Q: What does HSE06 give for Pb₅Se₄Te (R3̄m) (remark: without LO-TO splitting)?
A: The highest-frequency Γ mode without LO–TO splitting is 148 1/cm.

Task: estimate the r2SCAN result for ZnCdS₂ (P3m1) (remark: without LO-TO splitting).
Answer: highest-frequency Γ mode without LO–TO splitting 338 1/cm

Q: What does PBEsol give for Al₃CuSc₂ (Cm) (remark: without LO-TO splitting)?
A: The highest-frequency Γ mode without LO–TO splitting is 384 1/cm.

Task: estimate the HSE12 result for SnRh₅ (Cmmm) (remark: without LO-TO splitting).
Answer: highest-frequency Γ mode without LO–TO splitting 236 1/cm

Q: What does r2SCAN+D3(BJ) give for Na2PdS2 (Immm) (remark: without LO-TO splitting)?
A: The highest-frequency Γ mode without LO–TO splitting is 337 1/cm.

Q: What does PET-OMat-S (machine-learned potential) give for GaAlCr₆N₂ (Fm3̄m) (remark: without LO-TO splitting)?
A: The highest-frequency Γ mode without LO–TO splitting is 648 1/cm.

Q: What does HSE06 give for MnCu2SiS4 (Pmn21) (remark: without LO-TO splitting)?
A: The highest-frequency Γ mode without LO–TO splitting is 528 1/cm.

Task: estimate the r2SCAN result for MnBaGe (P4/nmm) (remark: doubtful: it relaxed to a cell whose proportions differ from the given one's by over 8%; without LO-TO splitting).
Answer: highest-frequency Γ mode without LO–TO splitting 206 1/cm

Task: estimate the PBEsol+D3(BJ) result for CaLi₂Cl₂Br₂ (Cmmm) (remark: without LO-TO splitting).
Answer: highest-frequency Γ mode without LO–TO splitting 344 1/cm

Task: estimate the PET-MAD-S 1.6 (machine-learned potential) result for ZnCd₄Te₅ (Imm2) (remark: without LO-TO splitting).
Answer: highest-frequency Γ mode without LO–TO splitting 173 1/cm

Task: estimate the MACE-MPA-0 (machine-learned potential) result for stannite ZnCu₂GeTe₄ (-4.5% uniaxial strain along [110], other dimensions held) (remark: without LO-TO splitting).
Answer: highest-frequency Γ mode without LO–TO splitting 212 1/cm

Task: estimate the PBEsol result for MoW₂GeC₄ (P3m1) (-1% biaxial strain in the (11-20) plane) (remark: without LO-TO splitting).
Answer: highest-frequency Γ mode without LO–TO splitting 745 1/cm

Q: What does r2SCAN give for half-Heusler TiIrAs (F-43m) (at 2 GPa) (remark: without LO-TO splitting)?
A: The highest-frequency Γ mode without LO–TO splitting is 262 1/cm.

Q: What does PET-MAD-S 1.6 (machine-learned potential) give for Al₅AsSb₄ (R3m) (remark: without LO-TO splitting)?
A: The highest-frequency Γ mode without LO–TO splitting is 354 1/cm.

Task: estimate the MACE-MPA-0 (machine-learned potential) result for Sn₄Si₃C (P3m1) (+0.75% biaxial strain in the (0001) plane) (remark: without LO-TO splitting).
Answer: highest-frequency Γ mode without LO–TO splitting 453 1/cm

Task: estimate the PBEsol result for CsI2 (C2/m) (remark: without LO-TO splitting).
Answer: highest-frequency Γ mode without LO–TO splitting 159 1/cm

Q: What does PBEsol give for WAs₂ (C2/m) (+2.4% biaxial strain in the (010) plane, other dimensions held) (remark: without LO-TO splitting)?
A: The highest-frequency Γ mode without LO–TO splitting is 262 1/cm.

Task: estimate the PBEsol+D3(BJ) result for AuF₃ (P6₃22) (remark: without LO-TO splitting).
Answer: highest-frequency Γ mode without LO–TO splitting 511 1/cm

In the lab, Cu3SbS4 (I-42m) shows a highest zone-centre phonon of 344 cm⁻¹ (film, Raman).
Task: estimate the r2SCAN result for Cu₃SbS₄ (P4̄3m) (+2.4% uniaxial strain along [111], other dimensions held) (remark: without LO-TO splitting).
Answer: highest-frequency Γ mode without LO–TO splitting 293 1/cm

Q: What does HSE06 give for AgCs₅Cl₄ (I4/mmm) (+1.6% uniaxial strain along [001], other dimensions held) (remark: without LO-TO splitting)?
A: The highest-frequency Γ mode without LO–TO splitting is 125 1/cm.

Q: What does PBEsol give for zeta-Ti₄N₃ (remark: without LO-TO splitting)?
A: The highest-frequency Γ mode without LO–TO splitting is 615 1/cm.

Q: What does PBEsol give for Al4PBiSb2 (P-4m2) (remark: without LO-TO splitting)?
A: The highest-frequency Γ mode without LO–TO splitting is 369 1/cm.

Q: What does r2SCAN give for CsIn2 (Imma) (remark: without LO-TO splitting)?
A: The highest-frequency Γ mode without LO–TO splitting is 106 1/cm.

Task: estimate the r2SCAN result for Cu₂AgAsS₄ (Pmn2₁) (remark: without LO-TO splitting).
Answer: highest-frequency Γ mode without LO–TO splitting 365 1/cm

Q: What does PBEsol give for CoFe₂ (I4/mmm) (at 16 GPa) (remark: without LO-TO splitting)?
A: The highest-frequency Γ mode without LO–TO splitting is 351 1/cm.

Q: What does PBEsol give for Sr2Bi2O7 (Imma) (remark: without LO-TO splitting)?
A: The highest-frequency Γ mode without LO–TO splitting is 657 1/cm.

Task: estimate the r2SCAN result for Al₃P₂As (P3m1) (-0.75% uniaxial strain along [1-100]) (remark: without LO-TO splitting).
Answer: highest-frequency Γ mode without LO–TO splitting 445 1/cm

Task: estimate the HSEsol result for Rb₃O₄F (I4/mmm) (remark: without LO-TO splitting).
Answer: highest-frequency Γ mode without LO–TO splitting 1300 1/cm

Q: What does r2SCAN give for CsCdSbCl6 (P312) (remark: without LO-TO splitting)?
A: The highest-frequency Γ mode without LO–TO splitting is 248 1/cm.

Q: What does HSE06 give for Ga₃Co₂Ru (P4/mmm) (remark: without LO-TO splitting)?
A: The highest-frequency Γ mode without LO–TO splitting is 271 1/cm.

Experimentally, unstrained CdTe (F-43m) has a highest zone-centre phonon of 141 cm⁻¹ (Raman scattering).
Q: What does PBEsol+D3(BJ) give for wurtzite CdTe (P63mc) (+3% biaxial strain in the (11-20) plane) (remark: without LO-TO splitting)?
A: The highest-frequency Γ mode without LO–TO splitting is 158 1/cm.

Task: estimate the r2SCAN result for Zn₄HgS₄Se (R3m) (remark: without LO-TO splitting).
Answer: highest-frequency Γ mode without LO–TO splitting 336 1/cm